First-principles data

Q: What does HSEsol give for RuSe2 (Pnnm) (on the lattice of FeSe2)?
A: The calculated smallest direct gap is 2.223 eV.

When unstrained CdGa2S4 (thiogallate, I-4) is measured, the smallest direct gap is 3.25 eV (300 K, forbidden transition, optical).
Q: What does mBJ give for CdGa2S4 (Fd-3m) (+1.2% uniaxial strain along [001])?
A: The calculated smallest direct gap is 2.878 eV.

Task: estimate the r2SCAN+D3(BJ)-ATM result for 1T-HfS2 (P-3m1) (-1% uniaxial strain along [1-100]).
Answer: calculated smallest direct gap 2.248 eV

Q: What does HSE06@PBE give for monoclinic Ba2PbSnO6 (C2/m, no. 12)?
A: The calculated smallest direct gap is 1.002 eV.

Task: estimate the WC result for rhombohedral YSc2InN4 (R-3m, no. 166) (+2% (10-10) biaxial strain, out-of-plane dimension fixed).
Answer: calculated smallest direct gap 1.457 eV

Q: What does GLLB-SC give for tetragonal Pb2ZrTiO6 (P4mm, no. 99) (uniaxial [110] strain of -3%)?
A: The calculated smallest direct gap is 3.797 eV.

Task: estimate the PBE0@PBE result for monoclinic NaOH (P2_1/m, no. 11).
Answer: calculated smallest direct gap 5.947 eV

Task: estimate the PBE0@PBE result for orthorhombic In2GaP3 (Cmc2_1, no. 36).
Answer: calculated smallest direct gap 2.230 eV

In experiments on MgGeN2 (Pna21), the band gap is 4.28 eV (film, optical transmittance).
Task: estimate the HSE06@PBE result for wurtzite-derived MgGeN2 (uniaxial [010] strain of +3%).
Answer: calculated smallest direct gap 3.943 eV

Q: What does HSE06@PBE give for Na7LiB4O10 (P1) (+2% biaxial strain in the (001) plane)?
A: The calculated smallest direct gap is 5.349 eV.

Task: estimate the mBJ result for LiTaN2 (R-3m).
Answer: calculated smallest direct gap 2.815 eV

Experimentally, unstrained HfO2 (monoclinic, P21/c) has a smallest direct gap of 5.61 eV (powder, 300 K, diffuse reflectance).
Q: What does HSE06@PBE give for monoclinic HfO2 (P21/c) (-0.75% biaxial strain in the (001) plane)?
A: The calculated smallest direct gap is 6.002 eV.

Q: What does hybrid DFT (HSE06) give for cubic YF3 (Pm-3m, no. 221)?
A: The calculated smallest direct gap is 9.643 eV.

Task: estimate the HSE06@PBE result for orthorhombic AlB2P3 (Cmcm, no. 63).
Answer: calculated smallest direct gap 1.356 eV

Task: estimate the PBE0 result for HfTiO4 (Pmmm) (+4.5% shear strain between [001] and [100]).
Answer: calculated smallest direct gap 4.116 eV

Task: estimate the DFT (PBEsol) result for trigonal Cd2SeTe (P3m1, no. 156).
Answer: calculated smallest direct gap 0.244 eV